Computed values

With DFT-r2SCAN, we obtain for orthorhombic InGa₃N₄ (indium gallium nitride) in Pmn2₁, #31 (temperature: 300) a phonon thermal conductivity along the c axis at 300 K from r2SCAN Boltzmann transport calculations of 84.75 W/(m·K). In experiments on In0.25Ga0.75N (alloy, P63mc), the thermal conductivity is 2.8 W/(m K) (film, 608 nm, 295 K, time-domain thermoreflectance).
Calculations on trigonal NaZnGa₃As₂Se₂ in P3m1, #156 (temperature: 300) with DFT-r2SCAN yield a phonon thermal conductivity along the c axis at 300 K from r2SCAN Boltzmann transport calculations of 1.36 W/(m·K).
With DFT-r2SCAN, we obtain for wurtzite GaSb in P63mc (temperature: 300) a phonon thermal conductivity along the c axis at 300 K from r2SCAN Boltzmann transport calculations of 26.99 W/(m·K). When GaSb (cubic, F-43m) is measured, the thermal conductivity is 0.35 W/(cm K) (298 K).
Calculations on monoclinic HfZrS₆ (hafnium zirconium sulfide) in Pm, #6 (temperature: 300) with r²SCAN+rVV10 yield a phonon thermal conductivity along the c axis at 300 K from r2SCAN Boltzmann transport calculations of 1.69 W/(m·K).
With DFT-r2SCAN, we obtain for R-Nb2O5 in C2/m (temperature: 300) a phonon thermal conductivity along the c axis at 300 K from r2SCAN Boltzmann transport calculations of 10.42 W/(m·K). Measurements on Nb2O5 (amorphous) find a thermal conductivity of 1 W/(m K) (film, 298 K, before heating, picosecond thermoreflectance).
Calculations on molybdenite (molybdenum(IV) sulfide) in P6₃/mmc, #194 (temperature: 300) with r²SCAN+rVV10 yield a phonon thermal conductivity along the c axis at 300 K from r2SCAN Boltzmann transport calculations of 4.39 W/(m·K). In experiments on it, the thermal conductivity is 4.75 W/(m K) (along c, 295 K, time-domain thermoreflectance).
Calculations on hexagonal yttrium oxide sulfide (temperature: 300, grain: 20) with DFT-r2SCAN yield a phonon thermal conductivity along the c axis at 300 K from r2SCAN Boltzmann transport calculations of 12.54 W/(m·K).
With r²SCAN+rVV10, we obtain for rhombohedral boron monophosphide (BP) in R3m, #160 (temperature: 300) a phonon thermal conductivity along the c axis at 300 K from r2SCAN Boltzmann transport calculations of 325.78 W/(m·K). In the lab, BP (cubic, F-43m) shows a thermal conductivity of 500 W/(m K) (298 K).
With r²SCAN+rVV10, we obtain for monoclinic Rb₃Ag₂GaS₄ (rubidium silver gallium sulfide) in P2₁/c, #14 (temperature: 300) a phonon thermal conductivity along the c axis at 300 K from r2SCAN Boltzmann transport calculations of 0.36 W/(m·K).
With r²SCAN+rVV10, we obtain for pirquitasite (AZTS) in I4̄, #82 (temperature: 300) a phonon thermal conductivity along the c axis at 300 K from r2SCAN Boltzmann transport calculations of 0.65 W/(m·K).
Calculations on orthorhombic KGaSb₄ (potassium gallium antimonide) in Pnma, #62 (temperature: 300) with r²SCAN+rVV10 yield a phonon thermal conductivity along the c axis at 300 K from r2SCAN Boltzmann transport calculations of 0.72 W/(m·K).
With r²SCAN+rVV10, we obtain for MgS in F-43m (temperature: 300) a phonon thermal conductivity along the c axis at 300 K from r2SCAN Boltzmann transport calculations of 42.00 W/(m·K).
Calculations on stishovite (silicon(IV) oxide) in P4₂/mnm, #136 (temperature: 300) with DFT-r2SCAN yield a phonon thermal conductivity along the c axis at 300 K from r2SCAN Boltzmann transport calculations of 119.31 W/(m·K). In the lab, it shows a thermal conductivity of 80 W/(m K) (single crystal, 295 K, time-domain thermoreflectance).
With DFT-r2SCAN, we obtain for tetragonal BeGa₂O₄ (beryllium gallium oxide) in I4̄2d, #122 (temperature: 300) a phonon thermal conductivity along the c axis at 300 K from r2SCAN Boltzmann transport calculations of 26.37 W/(m·K).
Calculations on orthorhombic AgCu₂PSe₄ in Pmn2₁, #31 (temperature: 300) with DFT-r2SCAN yield a phonon thermal conductivity along the c axis at 300 K from r2SCAN Boltzmann transport calculations of 0.88 W/(m·K).
Calculations on orthorhombic aluminum orthoarsenate (AlAsO₄) in Cmmm, #65 (temperature: 300, grain: 20) with DFT-r2SCAN yield a phonon thermal conductivity along the c axis at 300 K from r2SCAN Boltzmann transport calculations of 68.40 W/(m·K).
With r²SCAN+D4, we obtain for hexagonal molybdenum sulfoselenide (MoSeS) in P6̄m2, #187 (temperature: 300) a phonon thermal conductivity along the c axis at 300 K from r2SCAN Boltzmann transport calculations of 1.15 W/(m·K).
With r²SCAN+rVV10, we obtain for cubic Cs₂RbBiTe₃ (cesium rubidium bismuth telluride) in P2₁3, #198 (temperature: 300) a phonon thermal conductivity along the c axis at 300 K from r2SCAN Boltzmann transport calculations of 0.15 W/(m·K).
With r²SCAN+rVV10, we obtain for triclinic Ag₃CuSi₂Te₆ in P1, #1 (temperature: 300) a phonon thermal conductivity along the c axis at 300 K from r2SCAN Boltzmann transport calculations of 0.55 W/(m·K).
Calculations on monoclinic Cu₂Mg₂Hg₃CdGa₂Te₁₀ in C2, #5 (temperature: 300) with r²SCAN+rVV10 yield a phonon thermal conductivity along the c axis at 300 K from r2SCAN Boltzmann transport calculations of 0.87 W/(m·K).
Calculations on orthorhombic Cs₄Mg₃Br₄Cl₆ in Cmce, #64 (temperature: 300) with DFT-r2SCAN yield a phonon thermal conductivity along the c axis at 300 K from r2SCAN Boltzmann transport calculations of 0.40 W/(m·K).
With DFT-r2SCAN, we obtain for orthorhombic La₃AlTe₆ (lanthanum aluminum telluride) in Cmc2₁, #36 (temperature: 300) a phonon thermal conductivity along the c axis at 300 K from r2SCAN Boltzmann transport calculations of 1.48 W/(m·K).
With DFT-r2SCAN, we obtain for AlN in F-43m (temperature: 300, grain: 20) a phonon thermal conductivity along the c axis at 300 K from r2SCAN Boltzmann transport calculations of 312.82 W/(m·K). In experiments on AlN (P63mc), the thermal conductivity is 260 W/(m K) (substrate ceramic).
Calculations on CeGeO4 in I41/a (temperature: 300) with DFT-r2SCAN yield a phonon thermal conductivity along the c axis at 300 K from r2SCAN Boltzmann transport calculations of 6.11 W/(m·K).
Calculations on calcite LuBO3 in R-3c (temperature: 300) with DFT-r2SCAN yield a phonon thermal conductivity along the c axis at 300 K from r2SCAN Boltzmann transport calculations of 9.42 W/(m·K).
With DFT-r2SCAN, we obtain for half-Heusler NbIrGe in F-43m (temperature: 300) a phonon thermal conductivity along the c axis at 300 K from r2SCAN Boltzmann transport calculations of 32.38 W/(m·K).
Calculations on monoclinic MgCd₂ZnAs₄ (magnesium cadmium zinc arsenide) in P2₁, #4 (temperature: 300) with DFT-r2SCAN yield a phonon thermal conductivity along the c axis at 300 K from r2SCAN Boltzmann transport calculations of 1.72 W/(m·K).
Calculations on chalcopyrite CuGaTe2 in I-42d (temperature: 300) with DFT-r2SCAN yield a phonon thermal conductivity along the c axis at 300 K from r2SCAN Boltzmann transport calculations of 11.84 W/(m·K). Experiment gives CuGaTe2 (I-42d) a thermal conductivity of 7.4 W/(m K) (300 K).
Calculations on 2H-tungsten(IV) telluride (temperature: 300) with r²SCAN+D4 yield a phonon thermal conductivity along the c axis at 300 K from r2SCAN Boltzmann transport calculations of 1.50 W/(m·K).
Calculations on cubic MgZn₃S₄ (magnesium zinc sulfide) in P4̄3m, #215 (temperature: 300) with DFT-r2SCAN yield a phonon thermal conductivity along the c axis at 300 K from r2SCAN Boltzmann transport calculations of 19.12 W/(m·K) and a r2SCAN isotope effect P = (κ_pure − κ_nat)/κ_nat on the lattice thermal conductivity at 300 K of 3.7 %.
With DFT-r2SCAN, we obtain for tetragonal Be₂SeS in P4̄m2, #115 (temperature: 300) a phonon thermal conductivity along the c axis at 300 K from r2SCAN Boltzmann transport calculations of 62.06 W/(m·K).
With DFT-r2SCAN, we obtain for monoclinic FeRuP₈ (iron ruthenium phosphide) in C2, #5 (temperature: 300) a phonon thermal conductivity along the c axis at 300 K from r2SCAN Boltzmann transport calculations of 22.56 W/(m·K) and a r2SCAN isotope effect P = (κ_pure − κ_nat)/κ_nat on the lattice thermal conductivity at 300 K of 2.9 %.